First-principles data

HSE06+D3, Reuss's bound, as under hydrostatic pressure run on CaTiSiO5 (C2/c) finished: bulk modulus B = 138 GPa [measured: bulk modulus = 131.4 GPa (titanite A2/a, isothermal, high-pressure A2/a phase, fit to data above 3.6 GPa, K' fixed at 4, high-pressure X-ray diffraction)]
optB86b-vdW run on monoclinic CsBiGeS4 (P2_1/c, no. 14) finished: average volume per atom = 28.2 Å³/atom [measured: volume = 28.72 Å³/atom (153 K, diffraction)]
DD-r2SCANH with spin-orbit coupling run on K2AgVS4 (Fddd), on the r2SCAN+rVV10 structure finished: calculated band-gap energy = 2.99 eV
BLYP run on rocksalt europium sulfide (Fm-3m, no. 225) finished: m_spin(Eu) = 6.78 μB